PET-MAD-S 1.6 (machine-learned potential) predicts that MgSnAs2 (space group Pna21) (remark: without LO-TO splitting) has an ω_max(Γ) of 293 1/cm.

DFT (LDA) gives BaPdZnAl (space group R3m) a cell volume per atom of 23.2 A^3/atom.

DFT-r2SCAN gives BeCd3S2Te2 (space group Cm) (remark: without LO-TO splitting) an ω_max(Γ) of 550 1/cm.

MS-PBEl gives Ga3PAsN (space group Imm2) a cell volume per atom of 18.0 A^3/atom.

DFT-PBEsol predicts that Sr2SnPbSi (space group Pm) (lattice parameters set to Sr2SnSiGe values) has a N(E) within ~0.2 eV of E_F of 0.330 states/eV per atom.

SevenNet-l3i5 (machine-learned potential) gives CdZnSe2 (space group P-4m2) (+1% equibiaxial strain in (001)) an energy difference ΔE with respect to the unstrained lattice of 0.799 meV per atom and a mean in-plane stress σ_∥ (positive = tensile) of 0.478 GPa.

DFT-HSE06 gives Mg2Cd2Se3Te (space group Pm) a computed smallest valence-to-conduction band gap at the same k-point of 1.944 eV.

PET-OMAD-S (machine-learned potential) gives LaLu3S4TeSe (space group P1) a formation energy per atom of -1.75 eV per atom.

rev-vdW-DF2 predicts that SnTeH2 (space group R-3m) has a lowest zone-center optical phonon frequency (negative if imaginary) of -413.7 1/cm.

DFT-r2SCAN gives Ba4TeSeH4 (space group Cmmm) an average ε_∞ of 4.903 and a n_avg (long-wavelength limit, mean over directions) of 2.214.

G0W0+BSE gives Mg5CdZn2O8 (space group P4/mmm) (under an applied pressure of 10 GPa) a refractive index at 589 nm including excitonic effects of 1.911.

DFT-HSE06 predicts that CdPb2I6 (space group C2/m) has a computed smallest valence-to-conduction band gap at the same k-point of 3.205 eV.

DFT-r2SCAN gives CsCdZn3As3 (space group Pmm2) (remark: doubtful: the gap is so narrow that the bands may be inverted) a direction-averaged hole mass m_h (harmonic mean) of 0.280 m₀.

DFT-HSE06 predicts that Y2ScInN4 (space group Cmmm) (-1.2% biaxial strain in the (001) plane) has a computed bandgap energy of 1.87 eV.

PET-MAD-S 1.6 (machine-learned potential) gives TlHBr (space group Immm) (remark: doubtful: the cell is unstable against strain in DFT) an isotropic shear modulus μ (Hill approximation) of 3.53 GPa, a modulus of elasticity (Hill average) of 8.87 GPa, a ν (Hill average) of 0.256, a polycrystalline longitudinal elastic wave velocity v_l of 1.454 km/s, a polycrystalline shear wave velocity of 0.833 km/s and a Debye temperature (elastic) of 87.69 K.

HSEsol+SOC predicts that HfZrTi2Ta4Ge4 (space group Amm2) has a cell volume per atom of 17.3 A^3/atom.

DFT-r2SCAN predicts that Cu2Ge (space group P-62m) has a theoretical density of 8.414 g/cc, a mean distance to the closest neighbouring atom of 2.503 Å, a lattice parameter a of 7.032 Å, a c lattice constant of 2.761 Å and an average Cu-site bond length (first coordination sphere) of 2.679 Å.

DFT-r2SCAN predicts that Rb2Li2GeO4 (space group C2/m) (lattice parameters set to Rb2Li2PbO4 values) has a mean distance to the closest neighbouring atom of 2.119 Å and an average of the 6 shortest interatomic distances from the Ge site of 2.066 Å.

DFT-PBEsol predicts that PrPdSn (space group P-62m) has a magnetic moment per atom of 0.72 μ_B/atom.

DFT-PBEsol gives GeSnSeTe (space group R-3m) a C33 of 84.91 GPa, a C44 of 58.37 GPa, a ν (Hill average) of 0.226, a polycrystalline longitudinal elastic wave velocity v_l of 4.076 km/s, a polycrystalline shear wave velocity of 2.427 km/s and a Debye temperature (elastic) of 270.0 K.

BEEF-vdW gives rutile VO2 (space group P42/mnm) a cell volume per atom of 10.1 A^3/atom. When it is measured, the volume is 9.77 Å³/atom (diffraction).

DFT-PBEsol gives Ni2CuSi (space group I4/mmm) a Debye temperature (elastic) of 442.4 K.

DFT-PBEsol gives Pt4Pd3Si (space group I4/mmm) (+1.12% shear deformation between [110] and [001]) a N(E) within ~0.2 eV of E_F of 0.998 states/eV per atom, an energy difference ΔE with respect to the unstrained lattice of 0.491 meV per atom and a shear stress τ of 0.986 GPa.

DFT-PBEsol gives CuSiAsS (space group R3m) a C44 of 35.71 GPa, a ν (Hill average) of 0.291, a polycrystalline longitudinal elastic wave velocity v_l of 5.705 km/s, a polycrystalline shear wave velocity of 3.099 km/s and a Debye temperature (elastic) of 387.6 K.